Simulation summary

TmNiP (space group F$\bar{4}$3m) by r2SCAN → net magnetization 0.65 μB/atom
AgNO$_3$ (space group R$\bar{3}$c) by MACE-MPA-0 (machine-learned potential) → wavenumber of the lowest-lying optical phonon at the Brillouin zone centre (negative if imaginary) 54.26 cm^-1
cubic perovskite SrTiO$_3$, +2% uniaxial strain along [001] by PET-OMat-S (machine-learned potential) → volume per atom 12.4 Å3/atom; vs measured: unstrained SrTiO3 (Pm-3m): volume = 11.91 Å³/atom (diffraction)
PdTe$_2$ (space group P$\bar{3}$m1) by revTPSS → mean density of states in a window of roughly ±0.2 eV centred on E$_F$ 0.472 states/eV per atom, avg. Fermi velocity v$_F$ 6.560 10⁵ m/s
PdNi (space group P-6m2), +1.5% biaxial strain in the (10-10) plane by PBEsol → mean density of states in a window of roughly ±0.2 eV centred on E$_F$ 2.036 states/eV per atom, avg. Fermi velocity v$_F$ 2.018 10⁵ m/s, spin polarization near the Fermi level -82.55 %, maximum spin magnetic moment on a single atom 0.875 Bohr magnetons
BaCaTi$_2$O$_6$ (space group P4/mmm), on the lattice of BaCaHf2O6 by PBE (remark: doubtful) → m$_e$* 0.68 m_0
Ba$_2$TiNbO$_6$ (space group P4/mmm), +2% uniaxial strain along [100] by LDA (remark: doubtful: it includes the strain energy of another functional's geometry) → energy difference ΔE with respect to the unstrained lattice 13.05 meV/atom
Y3InN4 (space group R-3m) by r2SCAN → E$_{form}$ -1.47 eV/atom
ordered Sn$_{0.5}$Ge$_{0.5}$S (space group Cm), -0.75% biaxial strain in the (001) plane by LDA (remark: doubtful) → distance from sulfur to the closest atom in its first coordination shell 2.603 Å
NaAlSSe (space group R3m) by HSE06 → computed direct gap E$_g$,dir 2.061 eV
LiAg$_2$ (space group P$\bar{6}$2m), -3.6% uniaxial strain along [1-100] by PBE → a-axis length 7.585 Å, lattice constant c 2.901 Å, density 7.489 g/cc, average distance from each atom to its closest neighbor 2.679 Å, distance from silver to the closest atom in its first coordination shell 2.636 Å, longest Ag–neighbour distance in the first coordination sphere 2.994 Å
PbZnSeTe (space group R3m) by PBE (remark: doubtful: it includes the strain energy of another functional's geometry) → E$_{form}$ -0.32 eV/atom
MgZnSn$_2$O$_6$ (space group R3) by LAK → computed E$_g$ 2.92 eV
willemite-II Si$_3$N$_4$, +3% biaxial strain in the (001) plane, other dimensions held by GFN1-xTB (tight binding) → m$_e$* 0.78 m_0; vs measured: Si3N4 (amorphous): electron mass = 0.5 m_e (film, approximate value)
Sn2GeSiO8 (space group C2), -0.75% biaxial strain in the (100) plane by PBEsol → energy difference ΔE with respect to the unstrained lattice 0.304 meV/atom, direction-averaged in-plane stress σ$_{ip}$ (positive for tension) -0.229 GPa
ordered Mg$_{0.8}$Hg$_{0.2}$O (space group Immm) by LDA → shear modulus (VRH average) 78.91 GPa, aggregate Young's modulus Y (VRH) 204.0 GPa, Poisson's ratio (Voigt–Reuss–Hill average) 0.293, longitudinal wave speed c$_L$ in a polycrystal 6.611 km/s, v$_t$ (polycrystal) 3.579 km/s
Cs$_2$NaFeF$_6$ (space group Fm$\bar{3}$m) by r2SCAN → maximum spin magnetic moment on a single atom 4.257 Bohr magnetons
Cd$_3$Zn$_3$S$_5$Se (space group P3m1), +2% uniaxial strain along [11-20] by LDA → hole eff. mass (directional harmonic avg.) 0.303 m_0, energy difference ΔE with respect to the unstrained lattice 1.764 meV/atom, longitudinal stress in uniaxial tension (+) or compression (−) 1.288 GPa
defect chalcopyrite CdGa$_2$Te$_4$ (space group I$\bar{4}$) by MACE-MPA-0 (machine-learned potential) → volume per atom 33.8 Å3/atom; vs measured: volume = 31.32 Å³/atom (diffraction)
Hf$_3$TiS$_3$Se$_5$ (space group P3m1), on the lattice of Hf3ZrS3Se5 by HSE03 → computed direct gap E$_g$,dir 0.702 eV
RuCo (space group P3m1), +0.8% uniaxial strain along [0001] by PBEsol → a-axis length 2.612 Å, lattice constant c 20.30 Å, density 11.08 g/cc, average distance from each atom to its closest neighbor 2.500 Å, distance from cobalt to the closest atom in its first coordination shell 2.431 Å, longest Co–neighbour distance in the first coordination sphere 2.612 Å
ZnSc$_2$O$_4$ spinel by MACE-MPA-0 (machine-learned potential) → shear modulus (VRH average) 70.02 GPa, aggregate Young's modulus Y (VRH) 183.0 GPa, C$_{11}$ 224.4 GPa, C$_{12}$ 124.6 GPa, C$_{44}$ 87.83 GPa, Poisson's ratio (Voigt–Reuss–Hill average) 0.307
ordered PbS$_{0.125}$Se$_{0.875}$ (space group Pmmm) by LDA (VWN) → computed E$_g$ 0.23 eV
ordered ScTe$_{0.5}$Se$_{0.5}$ (space group R$\bar{3}$m) by PBEsol → volume per atom 22.0 Å3/atom